Computed values

compound  space group  system  functional  remark  result  observed
MnPd3Ag4  #71  without spin polarization  PBEsol  -  average DOS within approximately ±0.4 eV of the Fermi level 1.180 states/eV per atom; energy relative to the FM-initialized state 1889 meV per Mn atom  -
CaTl2I4  #12  -  EV93  -  theoretical E_gap 3.43 eV  -
FeCo3Pt  P21/m  at 8 GPa  r²SCAN  -  volume 11.7 Å³/atom  -
VNi5  #65  -  r²SCAN  -  longest Ni–X distance (X = first-shell neighbor) 2.516 Å  -
Co4PtAl5  #123  -1.6% (001) biaxial strain  r²SCAN  -  average DOS within approximately ±0.2 eV of the Fermi level 0.263 states/eV per atom; energy difference ΔE with respect to the unstrained lattice 6.279 meV atom⁻¹; direction-averaged in-plane stress σ_ip (positive for tension) -5.406 GPa  -
Al3BN2Sb2  #6  -  HSE06+D3(BJ)  -  average DOS within approximately ±0.2 eV of the Fermi level 0.215 states/eV per atom  -
Ca3RuFe2O9  P4/mmm  on the lattice of Sr3RuFe2O9  PBEsol  -  average DOS within approximately ±0.4 eV of the Fermi level 0.421 states/eV per atom; spin polarization near the Fermi level -16.91 %; largest local spin magnetic moment μ_spin 2.868 Bohr magnetons  -
lithium iodide (LiI)  #194  -  r2SCAN+D3(BJ)  -  VRH shear modulus G 13.84 GPa; VRH Young's modulus 34.64 GPa; Poisson's ratio ν_H in the Hill approximation 0.252; isotropic aggregate V_P 3.148 km/s; v_t (polycrystal) 1.813 km/s  LiI (Fm-3m): longitudinal speed of sound = 2.85 km/s (298 K); LiI (NaCl structure, Fm-3m): Young's modulus = 27.45 GPa (polycrystal, 298 K, Voigt-Reuss-Hill average of single-crystal constants, from single-crystal elastic constants), Poisson's ratio = 0.262 (polycrystal, 298 K, Voigt-Reuss-Hill average of single-crystal constants, from single-crystal elastic constants), transverse speed of sound = 1.609 km/s (polycrystal, derived from elastic constants and density, VRH average); LiI (rock salt, Fm-3m): shear modulus = 10.89 GPa (single crystal, 295 K, Hill average of single-crystal constants, ultrasonic pulse)
Ba3Nb2TiO9  #164  -  rMS-RPBEl  -  average DOS within approximately ±0.4 eV of the Fermi level 0.238 states/eV per atom  -
Nd3FeSn  #221  keeping the Sc3FeSn lattice  PBEsol  -  mean nearest-neighbour (NN) spacing 2.561 Å; average distance from the Nd site to its 2 nearest neighbors 2.365 Å  -
ScV2B6  P6/mmm  P6/mmm order with 50% unlike pairs  r²SCAN  -  volume 8.4 Å³/atom  -
Zr3Ga4  #71  -  r²SCAN  -  volume 18.7 Å³/atom  -
Co2Pd8Ga  #12  -  PBEsol  -  formation energy -0.14 eV atom⁻¹  -
Pb3HgTe4  #1  -  HSE06  doubtful: it includes the strain energy of another functional's geometry  formation energy -0.36 eV atom⁻¹  -
ordered Cd0.5Zn0.5S0.5Se0.5  #186  -  mBJ  -  theoretical E_gap 2.60 eV  Cd0.5Zn0.5S0.5Se0.5 (wurtzite, P63mc): band gap = 2.43 eV (film, 300 K, optical transmission)
SnGe5  #8  -  r²SCAN  doubtful: the cell may not be fully relaxed  longest Ge–X distance (X = first-shell neighbor) 2.632 Å  -
ScNbMnFe  #216  -  vdW-DF-cx  -  average DOS within approximately ±0.4 eV of the Fermi level 1.010 states/eV per atom; spin polarization near the Fermi level -19.36 %; largest local spin magnetic moment μ_spin 0.303 Bohr magnetons  -
Sn3S3Se2Te  #156  -  rev-vdW-DF2  -  volume 25.5 Å³/atom  -
CaCd2S3  #12  -  r²SCAN  -  v_t (polycrystal) 2.722 km/s; Debye temperature Θ_D from the average sound velocity 326.8 K  -
NiTa2Se6  #12  at 0.5 gigapascals  r2SCAN+rVV10  -  volume 21.5 Å³/atom  -
Zr2Ni4GaSb  #164  -  PBEsol  -  single-crystal elastic constant C33 245.2 GPa; single-crystal elastic constant C44 72.68 GPa; Poisson's ratio ν_H in the Hill approximation 0.309; isotropic aggregate V_P 5.566 km/s; v_t (polycrystal) 2.926 km/s; Debye temperature Θ_D from the average sound velocity 396.3 K  -
IrCuS4  #65  -  SevenNet-l3i5 (machine-learned potential)  -  lowest zone-centre optic mode frequency (negative when imaginary) -73.84 cm⁻¹  -
In3ScO6  R-3  on the lattice of Y3ScO6  r²SCAN  -  theoretical E_gap 1.91 eV  -
Sr4MgZnSb4  Cm  +1.5% biaxial strain in the (001) plane, other dimensions held  evGW0@r2SCAN  -  theoretical E_gap 1.36 eV  -